| Compound | Symmetry | System | Method | Remark | Result | measured |
|---|---|---|---|---|---|---|
| Be1 Cd1 S4 Zn2 | P3m1, trigonal | under +2.25% shear between [1-100] and [0001] | r²SCAN | - | strain energy 0.787 meV/atom; shear stress 0.571 GPa | - |
| AgIn3Sb2Te2 | P-4m2 | - | GGA-PBEsol | - | formation energy from the elements -0.14 eV/atom | - |
| AgAlS2 | R-3m | - | PET-MAD-S 1.6 (machine-learned potential) | - | volume per atom 19.7 Å³ per atom | AgAlS2 (P3m1): volume = 18.14 Å³/atom (diffraction) |
| ordered FrCs<sub>1.5</sub>Rb<sub>0.5</sub>H<sub>3</sub> | Cm, monoclinic | - | GGA-PBEsol | doubtful | direction-averaged hole mass m<sub>h</sub> (harmonic mean) 0.617 m₀ | - |
| Cl3 P1 | P-1, triclinic | - | r2SCAN+D3(BJ) | - | formation energy from the elements -0.86 eV/atom | - |
| ordered PbSi<sub>1.5</sub>Ge<sub>0.5</sub>C<sub>2</sub> | I-4m2, tetragonal | same cell size and shape as Sn<sub>2</sub>Si<sub>3</sub>C<sub>4</sub>Ge | r²SCAN | - | average nearest-neighbor distance 2.025 angstrom; average nearest-neighbor distance at the 4-coordinate Pb site 2.228 angstrom | - |
| Fe1 Mn1 Pd1 | I4mm, tetragonal | - | r²SCAN | not the ground state | magnetic moment per atom 2.42 Bohr magnetons per atom | - |
| Ta2Se3 | P21/m | +2.4% biaxial strain in the (100) plane, other dimensions held | MACE-MPA-0 (machine-learned potential) | without LO-TO splitting | highest phonon wavenumber at q = 0 (without LO–TO splitting) 236 cm^-1 | - |
| As1 Ga1 In1 N1 | Pmn2<sub>1</sub>, orthorhombic | -3% equibiaxial strain in (001), other strain components zero | MS1 | - | calculated band-gap energy 0.00 eV | - |
| ordered Cs<sub>0.5</sub>Rb<sub>0.5</sub>ZnSb | P-3m1, trigonal | same cell size and shape as CsRbZn<sub>2</sub>As<sub>2</sub> | r²SCAN | - | average nearest-neighbor distance 2.881 angstrom; average nearest-neighbor distance at the 3-coordinate Sb site 2.449 angstrom | - |
| Al1 Ca2 Nb1 O6 | I4/m, tetragonal | same cell size and shape as Sr<sub>2</sub>AlNbO<sub>6</sub> | GGA-PBEsol | - | average nearest-neighbor distance 2.049 angstrom; average nearest-neighbor distance at the 12-coordinate Ca site 2.755 angstrom | - |
| TiCu | Cmmm | - | r²SCAN | - | D<sub>calc</sub> 6.595 g/cm^3; average nearest-neighbor distance 2.613 angstrom; unit-cell edge length a 6.312 angstrom; lattice constant b 6.706 angstrom; unit-cell edge length c 2.651 angstrom; average nearest-neighbor distance at the 13-coordinate Cu site 2.779 angstrom | TiCu (amorphous): density = 6.25 g/cm³ |
| AgCu | P4/nmm | - | DFT-LDA | doubtful | ⟨v<sub>F</sub>⟩ 9.919 10⁵ m/s | - |
| O1 Ti6 | P-31m, trigonal | - | r²SCAN | - | calculated band-gap energy 0.00 eV | - |
| ordered BaHf<sub>0.5</sub>Zr<sub>0.5</sub>O<sub>3</sub> | Fm-3m, cubic | ε<sub>biax</sub> = -1% in the (001) plane | r²SCAN | - | softest optical mode frequency at q = 0 (negative if unstable) -35.40 cm^-1 | - |
| ordered ScOBr<sub>0.5</sub>I<sub>0.5</sub> | P4mm, tetragonal | - | DFT-LDA | - | electron effective mass 2.50 m₀ | - |
| Hf1 In2 Mg1 O6 | R3, rhombohedral | - | SevenNet-l3i5 (machine-learned potential) | - | B<sub>0</sub> 150 GPa | - |
| ordered In<sub>0.2</sub>Ga<sub>0.8</sub>P<sub>0.4</sub>As<sub>0.6</sub> | R3m, rhombohedral | at p = 3 GPa | r2SCAN+rVV10 | - | calculated band-gap energy 1.19 eV | - |
| Mg2CdZnSe4 | I-42m | - | PET-OMAD-S+D3(BJ) (machine-learned potential) | - | G<sub>H</sub> 14.85 GPa; E<sub>VRH</sub> 40.83 GPa; single-crystal elastic constant C11 66.43 GPa; single-crystal elastic constant C12 49.40 GPa; single-crystal elastic constant C13 48.26 GPa; single-crystal elastic constant C33 64.37 GPa | - |
| A15 V<sub>3</sub>Ga | - | ε<sub>biax</sub> = +1.5% in the (001) plane | GGA-PBEsol | - | density of states within about 0.2 eV of the Fermi energy 1.670 states/eV per atom; strain energy 1.676 meV/atom; average in-plane stress (tensile positive) 2.206 GPa | - |
| Br3 Na1 Sn1 | Cmc2<sub>1</sub>, orthorhombic | +1.5% equibiaxial strain in (010), other strain components zero | HSE | - | calculated band-gap energy 3.01 eV | - |
| Al1 Mn1 W1 | I4mm, tetragonal | - | r²SCAN | without LO-TO splitting | highest phonon wavenumber at q = 0 (without LO–TO splitting) 363 cm^-1 | - |
| Au2 Cu3 In1 | P-6m2, hexagonal | - | GGA-PBEsol | without LO-TO splitting | highest phonon wavenumber at q = 0 (without LO–TO splitting) 245 cm^-1 | - |
| Ir2 O8 Ti1 V1 | Immm, orthorhombic | - | r²SCAN | - | formation energy from the elements -1.91 eV/atom | - |